Computed values

sodium bismuth titanate (No. 123) was studied in vdW-DF-C09, where its average volume per atom equals 11.6 A^3/atom.
tin silicide (SnSi3) (No. 42) was studied in DFT (PBE), where its average volume per atom equals 25.3 A^3/atom.
Within DFT (PBE), RbKBrI (No. 123) is found to have a Debye characteristic temperature from elastic data of 129.6 K.
PbGe4Se3Te2 (No. 160) (ε_biax = +1.2% in the (0001) plane) was studied in DFT (PBEsol), where its average volume per atom equals 25.1 A^3/atom.
gallium aluminum arsenide (GaAl2As3) (No. 156) (ε_biax = +1% in the (0001) plane) was studied in DFT (PBEsol), where its lowest q = 0 optical phonon frequency ν_opt (minus sign if imaginary) equals 58.76 cm⁻¹.
Within PBE+D3(BJ), zinc scandium sulfide (Zn2Sc2S5) (No. 164) (remark: without LO-TO splitting) is found to have a highest phonon wavenumber at q = 0 (without LO–TO splitting) of 380 cm⁻¹.
lead hafnium titanium oxide (Pb2HfTiO6) (No. 25) (uniaxially strained by +1.5% along [010]) was studied in MACE-MPA-0 (machine-learned potential), where its average volume per atom equals 14.0 A^3/atom.
titanium vanadium silicide (TiVSi2) (No. 25) (ε_biax = -1.2% in the (010) plane) was studied in DFT (PBEsol), where its calculated VBM–CBM gap equals 0.00 eV.
InGaAl2As2Sb2 (No. 6) (ε_biax = -1.2% in the (001) plane) was studied in HSE03 (remark: doubtful: the step to a band edge, which was taken from another method's bands, may not hold here), where its calculated VBM–CBM gap equals 0.00 eV.
tantalum vanadium selenide (Ta3VSe10) (No. 38) (at a pressure of 1 GPa) was studied in PET-OMat-S+D3(BJ) (machine-learned potential), where its average volume per atom equals 30.2 A^3/atom.
magnesium manganese oxide (Mg3Mn4O7) (No. 71) was studied in DFT (PBEsol), where its net magnetic moment μ equals 1.33 Bohr magnetons per atom.
Hf3ZrC2N2 (Pm) (-0.5% uniaxial strain along [001]) was studied in MACE-MPA-0 (machine-learned potential), where its E_strained − E_unstrained equals 0.422 meV/atom and its tension-positive uniaxial stress equals -2.231 GPa.
P-gold(I) bromide (uniaxially strained by -2.25% along [100]) was studied in r2SCAN+rVV10 (remark: doubtful), where its harmonic mean of the directional hole effective masses equals 0.709 m₀.
WMoS2Se2 (No. 156) (at a pressure of 1 GPa) was studied in PBE+D3(BJ), where its a-axis lattice constant equals 3.203 Å, its c-axis lattice parameter equals 24.57 Å, its density ρ equals 7.636 g/cm3, its nearest-neighbor distance averaged over all atoms equals 2.454 Å, its distance from tungsten to the closest atom in its first coordination shell equals 2.408 Å and its longest W bond length in the first coordination shell equals 2.528 Å.
lutetium oxide (No. 160) was studied in DFT (PBEsol) (remark: without LO-TO splitting), where its highest phonon wavenumber at q = 0 (without LO–TO splitting) equals 595 cm⁻¹. As measured, Lu2O3 (Ia-3) has a highest zone-centre phonon of 612 cm⁻¹ (Raman).
GeNbCSn (Pmm2) was studied in DFT (PBE), where its formation energy per atom equals 0.50 eV/atom.